Calculated properties

We ran PBE0@PBE on monoclinic gallium(II) telluride (C2/m) and found that its calculated smallest valence-to-conduction band gap at the same k-point is 1.928 eV. In experiments on it, the band gap is 1.66 eV (monoclinic layered, photoluminescence).
When a slab cut parallel to the (110) plane of cadmium(II) sulfide (CdS) (thickness ≈ 15 Å) is calculated with GLLB-SC, the calculated VBM–CBM gap is 2.74 eV.
We ran PBE on the (11-20) facet of rhombohedral ordered Sc0.5In0.5N (R-3m) (slab thickness = 4.9 Å) and found that its specific surface energy is 2.10 J m⁻².
We ran PBEsol on the (010) surface of PtNiSi2 (Pmc21) (5.8 Å film) and found that its workfunction is 4.82 eV.